Simulation summary

Q: What does LDA give for WReS$_2$Te$_2$ (P$\bar{6}$m2)?
A: The volume per atom is 19.9 A^3/atom.

Q: What does GFN1-xTB (tight binding) give for a 2D sheet of PbSe (-2% biaxial strain in its plane) (remark: without LO-TO splitting)?
A: The highest-frequency Γ mode without LO–TO splitting is 198 1/cm.

Q: What does PBE give for Mg$_2$GeO$_4$ (P$\bar{3}$m1) (-1% biaxial strain in the (0001) plane)?
A: The total (electronic + ionic) dielectric constant is 8.6.

Q: What does PBE give for ZrTi$_5$N$_6$ (C2/m) (-1% biaxial strain in the (001) plane)?
A: The DOS within ~0.4 eV of E$_F$ is 0.416 states/eV per atom, the strain energy is 3.736 meV/atom and the average of the two in-plane principal stresses (tension taken as positive) is -6.106 GPa.

Q: What does PBEsol give for ordered SrHf$_{0.5}$Ti$_{0.5}$O$_3$ (Pmm2) (+2.4% shear strain between [001] and [010])?
A: The strain energy is 1.833 meV/atom and the shear stress is 1.905 GPa.

Task: estimate the SevenNet-0 (machine-learned potential) result for HfCoVSi$_2$ (I$\bar{4}$m2).
Answer: formation energy from the elements -0.66 eV atom⁻¹

Task: estimate the LDA result for a sheet of BiSbS3 (remark: doubtful).
Answer: E$_{vac}$ − E$_{CBM}$ 5.26 eV

Q: What does vdW-DF2 give for HgZn3S2Se2 (P3m1)?
A: The formation energy from the elements is -0.78 eV atom⁻¹.

Task: estimate the HSE06@PBE result for NaYZr2O6 (Amm2).
Answer: calculated bandgap 4.94 eV

Q: What does r2SCAN+D3(BJ) give for AuBiF$_4$ (Cmmm) (remark: doubtful)?
A: The hole effective mass m$_h$* harmonically averaged over directions is 2.748 m_e.

Q: What does r2SCAN give for ordered Ge$_{0.375}$Si$_{0.625}$ (Amm2) (+3% biaxial strain in the (001) plane)?
A: The wavenumber of the lowest-lying optical phonon at the Brillouin zone centre (negative if imaginary) is 89.51 1/cm.

Q: What does SCAN give for SiGe (P63/mmc)?
A: The volume per atom is 17.7 A^3/atom.

Task: estimate the MACE-MPA-0 (machine-learned potential) result for ordered In$_{0.5}$Sc$_{0.5}$N (P3m1).
Answer: wavenumber of the lowest-lying optical phonon at the Brillouin zone centre (negative if imaginary) 63.94 1/cm

Q: What does PBE give for ordered BaHf$_{0.5}$Ti$_{0.5}$Se$_3$ (Pmm2)?
A: The theoretical density is 5.833 g/cm^3, the mean nearest-neighbor separation is 2.732 Å, the unit-cell parameter a is 5.169 Å, the b-axis lattice constant is 10.24 Å, the c lattice constant is 5.243 Å and the avg. NN distance at the Hf site (6 neighbors) is 2.612 Å.

Task: estimate the B3LYP result for 2H-WTe2 (P63/mmc).
Answer: calculated E$_g$ (direct) 1.975 eV

Task: estimate the PBE result for NiFe (C2/m) (+1.5% uniaxial strain along [010]).
Answer: unit-cell parameter a 9.330 Å, b-axis lattice constant 2.546 Å, c lattice constant 4.349 Å, theoretical density 8.320 g/cm^3, mean nearest-neighbor separation 2.505 Å and shortest Fe–neighbor distance in the first coordination shell 2.498 Å
In experiments on unstrained NiFe (tetrataenite, P4/mmm), the density is 8.28 g/cm³.

Q: What does PBE+D3(BJ) give for CuAlCl$_2$Br$_2$ (Cm) (-1% uniaxial strain along [010])?
A: The average electron effective mass is 0.39 m_e.

Q: What does PBE give for B2 CoTi (remark: doubtful)?
A: The volume per atom is 13.1 A^3/atom.

Task: estimate the LDA result for Hg11Ga4P4Cl16 (C2/m) (+1% uniaxial strain along [001]).
Answer: volume per atom 27.4 A^3/atom
Experiment gives unstrained Hg11Ga4P4Cl16 (C2/m) a volume of 29.07 Å³/atom (293 K, diffraction).

Q: What does LDA give for Pb$_2$NCl (R$\bar{3}$m) (remark: without LO-TO splitting)?
A: The highest-frequency Γ mode without LO–TO splitting is 358 1/cm.

Task: estimate the PBE+D3(BJ) result for InGaTe2 (R3m).
Answer: wavenumber of the lowest-lying optical phonon at the Brillouin zone centre (negative if imaginary) 38.69 1/cm

Task: estimate the LDA result for HfPb5C3Ge3 (P3m1) (remark: doubtful: it includes the strain energy of another functional's geometry).
Answer: formation energy from the elements 1.00 eV atom⁻¹

Task: estimate the SevenNet-l3i5 (machine-learned potential) result for ScInSi$_2$O$_7$ (C2) (-1% biaxial strain in the (010) plane).
Answer: strain energy 1.795 meV/atom and average of the two in-plane principal stresses (tension taken as positive) -2.383 GPa

Task: estimate the PBEsol result for VSiC2 (Pm) (on the lattice of HfSiC2).
Answer: mean nearest-neighbor separation 1.957 Å and mean first-shell distance ⟨R⟩ for the V site 2.254 Å